Computed values

rigid-ion Morse (force field) predicts that SrCaSiO₄ (space group Cmcm, orthorhombic) (remark: doubtful: it relaxed to a cell whose proportions differ from the given one's by over 8%; without LO-TO splitting) has a highest optical phonon frequency at Γ of 918 cm-1. r2SCAN gives Y₇Ni₂TeSe (space group Imm2, orthorhombic) (+0.5% uniaxial strain along [001]) a total energy per atom referenced to zero strain of 0.151 meV/atom and a uniaxial stress (+ tensile, − compressive) of 0.339 GPa. optB88-vdW predicts that CsK₃S₂ (cesium potassium sulfide) (space group P4̄m2, tetragonal) (on the lattice of CsRb3S2) has a m_h* (harmonic average over directions) of 2.442 mₑ. HSEsol gives YbNiIn₂ intermetallic (space group Cmcm, orthorhombic) a computed band gap E_g of 0.00 eV. HSE06 gives LiScPb2O6 (space group R3) an atomic volume of 12.5 Å3/atom. HSE06 gives ZnHgSSe (space group P3m1) (-1.5% biaxial strain in the (10-10) plane) a CBM effective mass of 0.11 mₑ. rev-vdW-DF2 gives PdNb₂S₆ (palladium niobium sulfide) (space group C2/m, monoclinic) (-2% uniaxial strain along [010]) a density of states N(E) averaged over approximately E_F ± 0.2 eV of 0.164 states/eV per atom. TM predicts that TiSHCl (space group R3m, rhombohedral) (-0.8% biaxial strain in the (0001) plane) has a CBM effective mass of 1.50 mₑ. PBEsol+U+SOC gives CmO₂ (space group Fm3̄m, cubic) a maximum spin magnetic moment on a single atom of 6.154 μB and a maximum absolute m_orb over all atomic sites of 0.329 μB. PBEsol+DMFT predicts that Cr₅Ir intermetallic (space group P4/mmm, tetragonal) (+3% biaxial strain in the (001) plane) has a maximum long-time d-shell magnetic moment in the paramagnetic phase of 0.524 μB, a max. d-shell μ_inst of 2.068 μB and a quasiparticle mass enhancement factor m*/m_b of 1.373. r2SCAN gives Ta₄Au intermetallic (space group Fmmm, orthorhombic) (-0.8% biaxial strain in the (001) plane) a density of states N(E) averaged over approximately E_F ± 0.2 eV of 0.937 states/eV per atom, a total energy per atom referenced to zero strain of 1.928 meV/atom and an average of the two in-plane principal stresses (tension taken as positive) of -1.797 GPa. PBEsol gives Ba₃Lu₂Se₆ (barium lutetium selenide) (space group I4/mmm, tetragonal) a formation energy from the elements of -1.89 eV atom⁻¹. HSE06 gives PdCu₁₅ intermetallic (space group P6̄m2, hexagonal) a density of states N(E) averaged over approximately E_F ± 0.4 eV of 0.259 states/eV per atom. HSEsol+SOC predicts that Ni₂Pd₂Au₃In₂ intermetallic (space group P1̄, triclinic) (P-1 order with 57% unlike pairs) (remark: doubtful: it includes the strain energy of another functional's geometry) has a relative energy E_rel (reference: Cm ordering) of -8.132 meV/atom. PBEsol predicts that NiFe intermetallic (space group P4₂/mmc, tetragonal) (started as P42/mmc) has a net magnetic moment μ of 1.60 μB per atom. Measurements on Fe0.5Ni0.5 (alloy, Fm-3m) find a saturation moment per atom of 1.65 μB (magnetisation). PBEsol gives Ga₅NPAs₃ (space group Cm, monoclinic) (remark: without LO-TO splitting) a highest optical phonon frequency at Γ of 560 cm-1.